{"formula": "Sc3In2N5 (100) surface", "sg": "C2/m, monoclinic", "case": "14.0-Å-thick slab", "xc": "DFT (LDA)", "ionization energy [eV]": 3.91}
{"formula": "Cd2ZnS2Se (100) surface", "sg": "I-4m2, tetragonal", "case": "6.1-Å-thick slab", "xc": "r²SCAN+D4", "electron affinity [eV]": 3.89}
{"formula": "indium(II) telluride", "case": "Sb substituting for Te in a sheet, substitution level 1/18", "xc": "DFT-HSE06", "ionization energy [eV]": 5.59}
{"formula": "Ga3AlAs4 (010) surface", "sg": "Cm, monoclinic", "case": "8.1-Å-thick slab", "xc": "SCAN", "remark": "doubtful: it includes the strain energy of another functional's geometry", "surface energy [J/m2]": 0.65}
{"formula": "Sn2SiGeO8", "sg": "Imm2, orthorhombic", "xc": "DFT-PBEsol", "volume [Å³/atom]": 10.4}
{"formula": "Sn7GeSi4C4", "sg": "Cm, monoclinic", "xc": "DFT (LDA)", "remark": "doubtful: it includes the strain energy of another functional's geometry", "energy of mixing from Ge2SiC and Sn2SiC in the Pmn21 structure [meV/atom]": 2.178}
{"formula": "InGaSeTe", "sg": "R3m, rhombohedral", "case": "nanosheet, 2-layer stack", "xc": "DFT-r2SCAN", "remark": "doubtful", "electron affinity [eV]": 4.44}
{"formula": "SnWO5", "sg": "Cm, monoclinic", "case": "In substituting for Sn (site 2 of 3), substitution level 1/6", "xc": "r²SCAN+D3(BJ)", "net spin moment of the cell [μB]": 1, "largest spin moment on one atom [μB]": 0.827}
{"formula": "sodium bismuth disulfide (11-20) surface", "sg": "R-3m, rhombohedral", "case": "16.1-Å-thick slab", "experimental value": "NaBiS2 (alloy, Fm-3m): band gap = 1.4 eV (nanostructure, optical absorption)", "xc": "DFT-HSE06", "theoretical band gap [eV]": 2.21}
{"formula": "Ta2W2Mo (010) surface", "sg": "Fmm2, orthorhombic", "case": "4.6-Å-thick slab", "xc": "EAM (force field)", "surface energy [J/m2]": 2.23}
{"formula": "BaSb2", "sg": "C2/m", "case": "(010) surface, 7.7 Å film", "xc": "DFT-PBEsol", "remark": "doubtful: it includes the strain energy of another functional's geometry", "surface energy [J/m2]": 0.38}
{"formula": "ScInN2", "sg": "C2/m", "xc": "WC", "remark": "doubtful: it includes the strain energy of another functional's geometry", "formation energy [eV/atom]": -1.11}
{"formula": "NiCu4Al5 (010) surface", "sg": "Cm, monoclinic", "case": "4.1-Å-thick slab", "xc": "DFT-PBE", "theoretical band gap [eV]": 0.00}
{"formula": "stannic selenide", "case": "nanosheet", "xc": "HSEsol", "electron affinity [eV]": 5.24}
{"formula": "hafnium zirconate (110) surface", "sg": "I4_1/a, tetragonal", "case": "7.1-Å-thick slab", "xc": "DFT-PBE", "theoretical smallest direct gap [eV]": 3.711}
{"formula": "InGaS2Te (010) surface", "sg": "Imm2, orthorhombic", "case": "7.5-Å-thick slab", "xc": "DFT-r2SCAN", "electron affinity [eV]": 3.10}